Calculated properties

Formula  Symmetry  Case  expt.  Functional  Remark  Valence band maximum below the vacuum level [eV]
ordered Mg0.5Zn0.5S0.75Se0.25  P3m1  (11-20) surface plane, 5.9 Å thick film  -  PBE0@PBE  -  7.1
ordered AlAs0.5Sb0.5  R3m  (11-20) surface plane, 8.4 Å thick film  -  hybrid DFT (HSE06)  -  5.5
rutile TiO2  P42/mnm  (001) surface, 7.4 Å film  ionisation energy = 7.36 eV (single crystal, (001) face, photoelectron spectroscopy)  DFT (PBE)  -  5.7
TiPBr  P3m1  freestanding sheet, 2-layer-thick film  -  r2SCAN+D3(BJ)-ATM  doubtful  5.2
antimony selenide (Sb2Se3)  Pnma  freestanding sheet, 1-layer-thick film  Sb2Se3 (orthorhombic, Pbnm setting, Pnma): ionisation energy = 5.13 eV ((100) face, XPS valence band edge and secondary electron cut-off)  PBE+D2  -  5.2
Al4C2Si  -  (11-20) film, about 7 Å thick (on the ordered crystal's own axes), with Sn for the outermost Si  -  DFT (PBE)  -  4.1
Pb3SSe2  Immm  (001) surface plane, 19.2 Å thick film  -  DFT-LDA  -  4.7
Sc2YN3  Immm  (010) surface plane, 9.4 Å thick film  -  hybrid DFT (HSE06)  -  3.9
ordered Hf0.5Zr0.5O2  I4_1/a  (110) surface plane, 3.6 Å thick film  -  DFT-LDA  -  6.4
ordered GaP0.6As0.4  I-4m2  (100) surface plane, 5.9 Å thick film  -  DFT (PBE)  -  5.2
silicon disulfide (SiS2)  -  (110)-oriented slab, ~14 Å thick, outermost S replaced by O  -  hybrid DFT (HSE06)  -  8.4
aluminum antimonide (AlSb)  -  (110) surface plane, 4.4 Å thick film  ionisation energy = 5.15 eV (single crystal, (110) face, photoelectric threshold)  HSEsol  -  5.7